When GaSc₂YN₄ (space group I4/mmm, tetragonal) is calculated with SevenNet-l3i5 (machine-learned potential), the volume is 12.1 Å^3/atom.
When zinc-blende ZnSe (space group F-43m) is calculated with PET-OMat-S+D3(BJ) (machine-learned potential), the volume is 22.7 Å^3/atom. In the lab, ZnSe (F-43m) shows a volume of 22.76 Å³/atom (diffraction).
We ran WC on SnSi₂O₆ (space group C2, monoclinic) (at 9 GPa) (remark: doubtful: it relaxed to a cell whose proportions differ from the given one's by over 8%) and found that its volume is 11.0 Å^3/atom.
When Hf₆CN₅ (space group P3̄m1, trigonal) is calculated with r2SCAN meta-GGA, the volume is 11.6 Å^3/atom.